DFT results

S (space group R-3) by HSE06 hybrid DFT → calculated band gap 2.89 eV [experimental value: S (Fddd): band gap 2.65 eV (direct)]
TaAgCl7 (space group C2/m) by r2SCAN+rVV10 (remark: the magnetic order is undecided) → magnetic moment 0.11 μB/atom
AuSeBr (space group P21/m) by HSE06+D3 → calculated least direct gap 1.24 eV, density 8.13 g/cm³, energy above competing phases 49 meV/atom
SrPtC2N2 (space group R-3m) by r2SCAN meta-GGA → calculated least direct gap 0.98 eV
TiCu2BaSe4 (space group Ama2) by HSEsol → calculated band gap 1.81 eV
Ge2TeSe (space group Pmc2_1), start: r²SCAN by GW (G0W0@r2SCAN) → calculated band gap 1.26 eV
Cl2·H2O (space group P2_1) by r2SCAN+D4 → volume 16.7 Å³/atom
BiCl3 (space group P2_1/c) by r2SCAN meta-GGA → formation energy -1.15 eV/atom [experimental value: BiCl3 (phase not stated): formation enthalpy -379.1 kJ/mol, or -0.9823 eV/atom (298 K)]
FePO4-II by r2SCAN+U+rVV10 → magnetic moment 0.00 μB/atom
Pb2CsI5 (space group Cmmm) by r2SCAN+rVV10 → formation energy -0.96 eV/atom
CmPt (space group Pnma) by r2SCAN meta-GGA → density 15.91 g/cm³, energy above competing phases -99 meV/atom, cohesive energy 5.96 eV/atom, states at Fermi level 0.50 per eV per atom
B3 MgS by r2SCAN+rVV10 → formation energy -1.65 eV/atom [experimental value: MgS (Fm-3m): formation enthalpy -82 kcal/mol]
Nb4NiC2S4 (space group P2/m) by r2SCAN meta-GGA → volume 14.7 Å³/atom
α-MgLiP by r2SCAN meta-GGA → calculated least direct gap 3.11 eV
Sr2MgTeO6 (space group I4/m) by DFT (PBE) → density 5.46 g/cm³, energy above competing phases -38 meV/atom, cohesive energy 4.86 eV/atom
Na2K2Cs (space group I4/mmm) by r2SCAN meta-GGA → volume 71.1 Å³/atom
AlNiLi2O4 (space group C2/c) by r2SCAN+U → density 4.18 g/cm³, energy above competing phases 3 meV/atom
WRuNaO6 (space group F-43m) by r2SCAN meta-GGA → volume 12.2 Å³/atom
Ta6Mg3O11 (space group P-3m1) by r2SCAN meta-GGA → shear modulus 101 GPa, Young's modulus 260 GPa
CsNaGe2Cl6 (space group Fm-3m) by HSE06 hybrid DFT → calculated least direct gap 1.14 eV
VKO3 (space group R-3) by r2SCAN+U → formation energy -2.31 eV/atom [experimental value: VKO3 (orthorhombic, Pbcm): formation enthalpy -1170 kJ/mol]
NaP (space group C2221) by r2SCAN meta-GGA → volume 24.2 Å³/atom [experimental value: NaP (P212121): volume 21.60 Å³/atom (diffraction)]
Cr4La4O11 (space group Pm) by r2SCAN+U → formation energy -3.07 eV/atom
BeRh5Sc2B2 (space group P4/mbm) by r2SCAN meta-GGA → volume 12.5 Å³/atom